Computed values

Formula  Space group  Case  Functional  Calculated minimum direct energy gap [eV]  lab value
chalcopyrite silver gallium telluride  -  -2.25% uniaxial deformation along [110], cell otherwise fixed  GLLB-SC  0.923  unstrained AgGaTe2 (I-42d): band gap 1.32 eV
rubidium cadmium gallium bromide RbCdGaBr6  P312, #149  -  DD-RSH-CAM  5.340  -
indium aluminum nitride In4AlN5  Imm2, #44  +2.4% uniaxial deformation along [010], cell otherwise fixed  B1WC  0.851  -
2H-tungsten disulphide  -  under uniaxial strain of -4.5% in the [1-100] direction  HSE06+D3(BJ)  2.488  unstrained WS2 (P63/mmc): smallest direct gap 1.97 eV (spectroscopic ellipsometry)